With evGW0@r2SCAN, we obtain for Cd1 O6 Pb2 Zn3 [C2, no. 5] a computed smallest direct gap of 2.534 eV.

With hybrid DFT (HSE06), we obtain for Ba1 O8 Se2 Sr1 [R-3, no. 148] a computed smallest direct gap of 6.150 eV, a hole mass (harmonic mean over directions) of 2.792 m_e, a shear modulus (Hill average) of 17.68 GPa, a Young's modulus (Hill average) of 46.23 GPa, an elastic constant C11 of 67.12 GPa and an elastic constant C12 of 35.93 GPa.

With HISS+SOC, we obtain for Pb3 S2 Se4 Sn3 [P-3m1, no. 164] (+0.75% uniaxial strain along [1-100]) (remark: doubtful: the gap is so narrow that the bands may be crossed or inverted) a computed smallest direct gap of 0.105 eV.

Calculations on Ba1 O6 Pb2 Ti1 [P4mm, no. 99] with hybrid DFT (HSE06) yield a computed smallest direct gap of 2.407 eV.

With HSE12, we obtain for Cd1 Hg5 Te6 [P3m1, no. 156] (+1.6% uniaxial strain along [0001], other dimensions held) a computed smallest direct gap of 0.263 eV.

With DFT (PBEsol), we obtain for Pb2 Se3 Te1 Zn2 [Pm, no. 6] a computed smallest direct gap of 0.939 eV.

Calculations on beta-AgAlO2 (+3% uniaxial strain along [001]) with SCAN0 yield a computed smallest direct gap of 3.550 eV.

Calculations on Ru2 Si1 Zr1 [Fm-3m, no. 225] (at 6 GPa) with LC-ωPBE yield a computed smallest direct gap of 5.250 eV.

With hybrid DFT (HSE06), we obtain for Cd1 S4 Te1 Zn4 [R3m, no. 160] a computed smallest direct gap of 1.101 eV.

Calculations on Hf1 S2 [R-3m, no. 166] with DD-r2SCANH yield a computed smallest direct gap of 3.110 eV.

Calculations on Al1 Ga4 In1 Sb6 [P3m1, no. 156] (-1.5% uniaxial strain along [11-20]) with DFT (r2SCAN) (remark: doubtful: the gap is so narrow that the bands may be crossed or inverted) yield a computed smallest direct gap of 0.085 eV.

With DFT (r2SCAN), we obtain for Al1 As2 Ga3 P2 [Pmm2, no. 25] a computed smallest direct gap of 1.714 eV.

Calculations on SiO2 [P21/c] (-2.4% biaxial strain in the (001) plane) with optPBE-vdW yield a computed smallest direct gap of 5.646 eV. When unstrained SiO2 (P42/mnm) is measured, the optical gap is 8.75 eV (single crystal, 290 K, optical absorption threshold).

With DD-r2SCANH, we obtain for thenardite-type Cd2SiO4 a computed smallest direct gap of 4.583 eV.

Calculations on B1 Ca2 Cl1 N2 [R-3m, no. 166] with hybrid DFT (HSE06) yield a computed smallest direct gap of 4.441 eV. Experiment gives B1 Ca2 Cl1 N2 (Pnma) a band gap of 3.99 eV (powder, diffuse reflectance).

With DD-r2SCANH, we obtain for Cd3 Mg2 Se5 [R-3m, no. 166] a computed smallest direct gap of 1.871 eV.